Simulation summary

ordered In₀.₅Ga₀.₅S₀.₁₂₅Se₀.₈₇₅ (P3m1, no. 156), at 8 GPa
functional: LDA
computed minimum direct band gap: 0.814 eV

Ta₂WCN₂ (Pm, no. 6), uniaxially strained by +3.6% along [001]
functional: PBEsol
mean density of states in a window of roughly ±0.2 eV centred on E_F: 0.151 states/eV per atom

SnGe2O6 (C2), -2% biaxial strain in the (010) plane
functional: TPSS
electron effective mass: 0.40 m_0

Ga₄Al₂P₅Sb (Cm, no. 8), -1.6% isotropic strain within the (010) plane
functional: PBEsol
m_h* (harmonic average over directions): 0.204 m_0
strain energy: 6.003 meV per atom
mean biaxial stress (tension positive): -2.730 GPa

L12 Fe3Ga (Pm-3m), +0.75% biaxial strain in the (001) plane
functional: PBEsol
mean density of states in a window of roughly ±0.2 eV centred on E_F: 0.512 states/eV per atom
mean Fermi velocity ⟨v_F⟩: 2.624 10⁵ m/s
spin polarization P close to the Fermi level: -13.07 %
highest spin moment of any atom: 2.320 μB
strain energy: 0.300 meV per atom
mean biaxial stress (tension positive): 0.586 GPa
expt.: unstrained Fe3Ga (Fm-3m): ordered moment 1.7 μB (for Fe)

Ti2Nb2Co5Ni (P4/mmm), +1.5% uniaxial strain along [110]
functional: LDA
mean density of states in a window of roughly ±0.2 eV centred on E_F: 1.399 states/eV per atom
spin polarization P close to the Fermi level: 0.50 %
highest spin moment of any atom: 0.551 μB

SnSiGe2 (P3m1), at 1.5 GPa
functional: PBE
mean density of states in a window of roughly ±0.2 eV centred on E_F: 0.085 states/eV per atom

WTi₃Si₄ (Pm, no. 6), at 7.5 GPa
functional: r2SCAN
cell volume per atom: 13.9 Å3/atom

TiS2 (I-42d)
functional: PBEsol
electron effective mass: 1.29 m_0
expt.: TiS2 (C6 (CdI2 type), P-3m1): electron mass 1.5 m_e (9e+20 carriers per cm³, 298 K, n-type, slightly Ti-rich)

MgLu₂Ga (Fm3̄m, no. 225), lattice parameters set to MgLu₂Al values
functional: PBEsol
B_0: 56 GPa

BaCl2 (Pnma), -1.2% biaxial strain in the (001) plane
functional: PBEsol
lattice parameter a: 7.668 Å
length of lattice vector b: 4.619 Å
c-axis length: 9.425 Å
calculated density: 4.143 g/cm3
average nearest-neighbor distance ⟨d_NN⟩: 3.082 Å
shortest Ba nearest-neighbour distance: 3.032 Å
expt.: BaCl2 (Pnma): a = 7.878, b = 4.736, c = 9.436 Å (polycrystal, 295 K, X-ray diffraction, on the paper's own axes); unstrained BaCl2 (Pnma): density 3.87 g/cm³

Y₂Sc₃InSb₆ (Cm, no. 8)
functional: PBE
ΔE_f: -0.77 eV atom⁻¹